First-principles data

1. Bi₄PO₄Cl [C2/m]: HSE06@PBE computed band gap 0.87 eV
2. ordered Ge₀.₅Si₀.₅O₂ [P2₁/c]: PBE0+D3(BJ) computed band gap 5.37 eV
3. InAlSSe [P3m1]: PBE0@PBE computed band gap 2.60 eV
4. ordered InAs₀.₅Sb₀.₅ [P3m1], (11-20) surface, 6.8-Å-thick slab: HSEsol computed band gap 1.29 eV; vs experiment: InAs0.5Sb0.5 (alloy, zinc blende, F-43m): band gap 0.11 eV (film, 5 K, magneto-infrared transmission)
5. rutile-type ZrO₂ [P4₂/mnm], (100) surface, 9.8-Å-thick slab: HSE06@PBE computed band gap 5.88 eV; vs experiment: bulk ZrO2 (P21/c): band gap 5.5 eV
6. RuGe [Pm-3m], (110) surface, 4.3-Å-thick slab: HSE06 hybrid DFT computed band gap 0.00 eV; vs experiment: bulk RuGe (B20 cubic, P213): band gap 0.15 eV (ceramic, electrical resistivity)
7. WC-type TaN, (11-20) surface, 10.3-Å-thick slab: DFT (PBE) computed band gap 0.00 eV; vs experiment: bulk TaN (ε, hexagonal, P-62m): band gap 0 eV (a metal, no gap)
8. ordered Ga₀.₇₅Al₀.₂₅N [Cm], (010) surface, 4.7-Å-thick slab: DFT-LDA computed band gap 1.51 eV; vs experiment: Ga0.75Al0.25N (alloy): optical gap 4.2 eV (film, nanostructure, 10 K, approximate absorption edge, waveguide layer in GaN quantum dot heterostructure, photoluminescence excitation)